First-principles data

In the lab, Ga (Cmce) at ambient pressure shows a highest zone-centre phonon of 246 cm⁻¹ (Raman scattering). With HSE06, we obtain for elemental gallium (R-3m, rhombohedral) (at 2 GPa) (remark: without LO-TO splitting) a highest-frequency Γ mode without LO–TO splitting of 297 cm-1.
With TPSSh, we obtain for Nb2LuYO8 (Cm, monoclinic) a theoretical direct band gap of 4.923 eV.
With MACE-MPA-0 (machine-learned potential), we obtain for AgSrO2 (P4/mmm, tetragonal) a bulk modulus of 82 GPa.
With LDA, we obtain for Ti2N2O (I4/mmm, tetragonal) a formation energy from the elements of -2.22 eV/atom.
Calculations on In2Au3Sb5 (R3m) with HSE06 yield a V/N of 31.3 Å^3/atom.
Calculations on Zn2Hg2CdSe5 (R3m, rhombohedral) with HISS+SOC yield a theoretical direct band gap of 0.962 eV.
Calculations on Zn3S2Se (R3m) with PBE0 yield a theoretical VBM–CBM gap of 3.42 eV.
Calculations on RuHf2N3 (Immm, orthorhombic) with r2SCAN yield a theoretical VBM–CBM gap of 0.00 eV.
Calculations on HgZnZr2Sc8 (I4/mmm, tetragonal) (-1% [110] uniaxial strain) with PBEsol (remark: without LO-TO splitting) yield a highest-frequency Γ mode without LO–TO splitting of 230 cm-1.
With HISS, we obtain for ordered Nb2Te0.75Se0.25 (I4mm, tetragonal) a theoretical VBM–CBM gap of 0.00 eV.
With r2SCAN, we obtain for WSrBa2O6 (C2/m, monoclinic) a mean interatomic distance between barium and its 5 nearest neighbouring atoms of 2.767 angstrom and a mean interatomic distance between strontium and its 5 nearest neighbouring atoms of 2.433 angstrom.
Calculations on GePb2C2Sn (P3m1) with r2SCAN yield a V/N of 22.0 Å^3/atom.
Calculations on Ir2NiPt2 (R-3m) with optPBE-vdW yield a magnetization M of 0.11 μ_B/atom.
With r2SCAN, we obtain for V2Ti4CN5 (P3m1, trigonal) a V/N of 9.2 Å^3/atom.
Calculations on MgGeS2 (P6_3mc, hexagonal) with rVV10 yield a softest optical mode frequency at q = 0 (negative if unstable) of 19.57 cm-1.
With AM05, we obtain for Ga2Ni3Mn (P-3m1, trigonal) ((0001) plane strained biaxially by +0.75%) an electronic density of states near the Fermi level (within about 0.2 eV) of 0.603 states/eV per atom, a degree of spin polarisation around EF of -25.01 % and a maximum site-projected spin moment of 3.360 Bohr magnetons.
With HSE06, we obtain for Heusler GaRu2Ti (Fm-3m, cubic) a softest optical mode frequency at q = 0 (negative if unstable) of 187.4 cm-1.
Calculations on ordered ZnSe0.75Te0.25 (Pmm2, orthorhombic) ([100]–[001] shear strain: +1.8%) with rVV10 (remark: without LO-TO splitting) yield a highest-frequency Γ mode without LO–TO splitting of 223 cm-1.
Calculations on Cd2SrN2 (P-3m1, trigonal) with r2SCAN yield a D_calc of 6.845 g/cm3, a mean nearest-neighbour (NN) spacing of 2.397 angstrom, a lattice parameter a of 3.793 angstrom, a cell parameter along the c axis of 6.627 angstrom and an average nearest-neighbor distance at the 4-coordinate Cd site of 2.394 angstrom.
With r2SCAN, we obtain for Hg4Mg2Te5Se (Cm, monoclinic) a formation energy from the elements of -0.51 eV/atom.
With PBEsol, we obtain for Lu2Ac2TeS5 (Amm2, orthorhombic) a formation energy from the elements of -2.01 eV/atom.
Calculations on Ge5Sn (Imm2, orthorhombic) with PBEsol yield a softest optical mode frequency at q = 0 (negative if unstable) of 59.06 cm-1, a direction-averaged lattice contribution to the thermal conductivity at 300 K of 22.05 W/m·K and an orientation-averaged phonon thermal conductivity at 300 K for isotopically pure material of 23.80 W/m·K.
In the lab, TiTe (P63/mmc) shows a volume of 20.34 Å³/atom (diffraction). Calculations on titanium(II) telluride (P-6m2, hexagonal) with PBEsol yield a V/N of 20.4 Å^3/atom.
Calculations on Cu4Ni5CoLa2 (Cmmm, orthorhombic) with PET-OMat-S (machine-learned potential) yield a shear sound speed (polycrystalline) of 2.426 km/s and a Debye temperature derived from elastic moduli of 329.7 K.
Calculations on Ga2Na2TeSe3 (C2, monoclinic) with r2SCAN yield a softest optical mode frequency at q = 0 (negative if unstable) of 50.07 cm-1.
With PBEsol, we obtain for perovskite RuYO3 (remark: without LO-TO splitting) a highest-frequency Γ mode without LO–TO splitting of 589 cm-1.
Calculations on Ru3Ta2Sc (P4/mmm, tetragonal) with r2SCAN yield an electronic density of states near the Fermi level (within about 0.2 eV) of 0.647 states/eV per atom, a direction-averaged Drude plasma frequency of 3.886 eV, a basal-plane Drude plasma energy ħω_p of 4.458 eV, a Drude plasma energy ħω_p along the c axis of 2.358 eV, a ρ0λ averaged over transport directions of 15.16 10⁻¹⁶ Ω m² and a basal-plane ρλ of 11.63 10⁻¹⁶ Ω m².
With PBEsol, we obtain for ThCaRb2O4 (P2/m, monoclinic) (remark: without LO-TO splitting) a highest-frequency Γ mode without LO–TO splitting of 520 cm-1.
Calculations on AuMgSb (F-43m, cubic) with PET-OMat-S (machine-learned potential) yield a bulk modulus of 62 GPa.
With r2SCAN, we obtain for Ga3AlN2P2 (Cmm2) (remark: without LO-TO splitting) a highest-frequency Γ mode without LO–TO splitting of 554 cm-1.
Calculations on SbGaO3 (Pcca) with r2SCAN+D3(BJ)-ATM yield a formation energy from the elements of -1.71 eV/atom.
Calculations on NbF2Cl2 (P2/c, monoclinic) (at 4.5 GPa) with optPBE-vdW yield an electronic density of states near the Fermi level (within about 0.2 eV) of 1.078 states/eV per atom.